Formula  Symmetry  Theory  Energy of formation [eV/atom]  experimental value
TmPdSn  Pnma  DFT (r2SCAN)  -0.96  -
PdLa<sub>5</sub>Se<sub>4</sub>  I4/mmm  DFT (r2SCAN)  -1.94  -
scheelite VErO<sub>4</sub>  -  r2SCAN+rVV10  -3.35  -
Ag<sub>5</sub>SiO<sub>4</sub>  Pnnm  r2SCANh  -1.01  -
InHf<sub>6</sub>N  R-3  DFT (r2SCAN)  -0.55  -
C<sub>3</sub>H<sub>4</sub>O<sub>2</sub>N<sub>2</sub>  C2/c  r2SCAN+rVV10  -0.53  -
K<sub>2</sub>B<sub>4</sub>O<sub>7</sub>  P-1  DFT (r2SCAN)  -2.57  K2B4O7 (phase not stated): formation enthalpy -796.9 kcal/mol (polycrystal, 298 K, solution calorimetry)
BiY<sub>3</sub>O<sub>6</sub>  R-3  hybrid DFT (HSE06)  -2.98  -
ScMn6Sn6  P6/mmm  DFT (r2SCAN)  -0.15  -
Ga<sub>2</sub>Y<sub>3</sub>Li  P4/mmm  DFT (r2SCAN)  -0.42  -
AuGaO2  P63/mmc  DFT (r2SCAN)  -1.32  -
PdSn2  I41/acd  DFT (r2SCAN)  -0.33  formation enthalpy -150 kJ/mol (at 300 K, by direct drop calorimetry)
SiTeS  I2<sub>1</sub>2<sub>1</sub>2<sub>1</sub>  r2SCAN+rVV10  -0.37  -
Mn<sub>3</sub>BaO<sub>6</sub>  C2/m  r2SCAN+U  -2.22  -
AlGa<sub>23</sub>Zn<sub>24</sub>O<sub>24</sub>N<sub>24</sub>  Cm  DFT (r2SCAN)  -1.10  -
CaZnSi2P4  I-4  hybrid DFT (HSE06)  -0.44  -